Within HSEsol+SOC, wurtzite SiGe (space group P63mc) is found to have a theoretical band gap of 0.83 eV. When Si0.5Ge0.5 (alloy, amorphous) is measured, the optical gap is 1.45 eV (film, hydrogenated a-Si,Ge:H, about 50 at.% Ge, glow discharge, Tauc plot).

Within GFN1-xTB (tight binding), Ga5AlN6 (space group Cm) (-2.4% uniaxial strain along [010]) is found to have an energy relative to the unstrained cell of 3.421 meV/atom and a uniaxial stress, positive in tension of -3.548 GPa.

Na3Cl2Br (space group P-6m2, no. 187) (biaxially strained by +3% in the (0001) plane, cell otherwise fixed) was studied in PBEsol, where its lowest optical phonon at the zone centre (negative if imaginary) equals 49.99 cm⁻¹ and its mean electronic relative permittivity equals 2.631.

Within PBEsol, intermetallic WCoNi2 (space group F-43m, no. 216) is found to have a volume of 11.6 Å³ per atom.

Within PBEsol, ZnC2Se2 (space group Pc, no. 7) (external pressure of 4 GPa) is found to have a lattice constant a of 4.993 Å, a lattice constant b of 4.372 Å, a lattice constant c of 6.749 Å, a density of 5.775 g/cm³, a mean distance to the nearest neighbour of 1.804 Å and a shortest distance from Se to its first shell of neighbours of 1.907 Å.

ordered Cd0.5Zn0.5Se (space group P-4m2, no. 115) (under biaxial strain of +3% in the (001) plane) was studied in HSE06@PBE, where its theoretical band gap equals 1.62 eV. When unstrained Cd0.5Zn0.5Se (alloy, F-43m) is measured, the band gap is 2.1 eV (experimental value quoted from Adachi's 2009 compilation).

Mo3WS8 (space group P-6m2) was studied in rVV10, where its theoretical band gap equals 0.72 eV.

Within WC, intermetallic WMo5 (space group C2/m, no. 12) (under biaxial strain of +2% in the (100) plane) is found to have a density of states within about 0.2 eV of the Fermi level of 0.597 states/eV per atom.

Mg2CdZnO4 (space group P4mm) was studied in PBEsol, where its theoretical band gap equals 0.57 eV.

Within r2SCAN, Hg3Sb2P4 (space group P-43m, no. 215) is found to have a formation energy of 0.42 eV per atom.

AlB2N3 (space group Cc) was studied in GLLB-SC, where its theoretical band gap equals 5.98 eV.

rubidium scandium copper nitride (RbScCuN2) (space group P-4m2, no. 115) (+1.8% [100]/[001] shear strain) was studied in PW91, where its theoretical band gap equals 0.00 eV.

Within HSE06@PBE, Pb3SSe2 (space group I4/mmm, no. 139) is found to have a theoretical band gap of 0.54 eV.

Ag2FBr (space group Amm2, no. 38) was studied in PET-MAD-S 1.6 (machine-learned potential), where its volume equals 19.7 Å³ per atom.

Within PBEsol, a sheet of ordered WSe1.5S0.5 (under an in-plane biaxial strain of +2%) (remark: doubtful) is found to have an electron affinity of 4.03 eV.

Within rigid-ion Morse (force field), MgGeO3 (space group C2/m) (+1.5% uniaxial strain along [100]) is found to have a volume of 11.2 Å³ per atom. In the lab, unstrained MgGeO3 (C2/c) shows a volume of 10.88 Å³/atom (293 K, diffraction).